First-principles data

- CoSrBaN₂ (C2/m, No. 12): r2SCAN shear modulus 20 GPa, Young's modulus 51 GPa
- ordered CuBSe₀.₅S₁.₅ (C2, No. 5): r²SCAN+rVV10 with the gap of HSE06, with independent particles highest principal refractive index at 1550 nm 2.80
- gamma-Nb₄N₃ (I4/mmm, No. 139): r2SCAN density 8.25 g/cm³, energy above competing phases 80 meV/atom, cohesive energy 6.86 eV/atom, states at Fermi level 0.35 per eV per atom; vs expt.: NbN0.75 (alloy, tetragonal, I4/mmm): density = 8.32 g/cm³ (300 K, 42.9 at.% N)
- Al₂BaSe₂S₂ (Cccm, No. 66): r²SCAN+rVV10 shear modulus 21 GPa, Young's modulus 53 GPa
- barium cerate (Pnma, No. 62): r2SCAN volume 17.1 Å³/atom; vs expt.: volume = 17.02 Å³/atom (298 K, diffraction)
- La₂PbTe₄ (C2/m, No. 12): r²SCAN+rVV10 lattice thermal conductivity along a at 300 K by the Boltzmann equation in r2SCAN 0.73 W/(m K), lattice thermal conductivity along b at 300 K by the Boltzmann equation in r2SCAN 1.22 W/(m K), lattice thermal conductivity along c at 300 K by the Boltzmann equation in r2SCAN 0.80 W/(m K), free path beyond which half of the heat is carried at 300 K by the Boltzmann equation in r2SCAN 23.2 nm, mean lattice thermal conductivity with one isotope of each element at 300 K by the Boltzmann equation in r2SCAN 0.95 W/(m K), share of the heat-carrying phonons' scattering that is by four-phonon collisions at 300 K by the Boltzmann equation in r2SCAN 9.1 %
- MnSb2O4 (P42/mbc): r2SCAN largest atomic moment 4.15 μB, magnetisation 0.00 T, lead of parallel spins over the best other order -39 meV per magnetic atom; vs expt.: ordered moment = 4.52 μB (for Mn, neutron powder diffraction)
- ScTe4 (P4/mcc): r²SCAN+rVV10 (remark: without scattering by electrons; metallic, and in good metals electrons carry most of the heat; the lattice part leaves out scattering by electrons, so may be too high) electronic thermal conductivity by Wiedemann Franz at 300 K (r2SCAN) 8.70 W/(m K), lattice thermal conductivity along a at 300 K by the Boltzmann equation in r2SCAN 2.60 W/(m K), lattice thermal conductivity along b at 300 K by the Boltzmann equation in r2SCAN 2.60 W/(m K), lattice thermal conductivity along c at 300 K by the Boltzmann equation in r2SCAN 3.33 W/(m K), mean lattice thermal conductivity with one isotope of each element at 300 K by the Boltzmann equation in r2SCAN 2.89 W/(m K), lattice thermal conductivity in its best direction at 300 K by the Boltzmann equation in r2SCAN 3.33 W/(m K)
- niningerite (magnesium sulfide): HSE06 calculated least direct gap 4.93 eV
- Li4Ta3TeO12 (P1), (001) surface: r2SCAN surface energy 0.61 J/m2
- LaAgSe2 (P21/c), (102) surface: r2SCAN ionization energy 4.73 eV
- Sc6TcBi2 (P-62m): r2SCAN energy of formation -0.56 eV/atom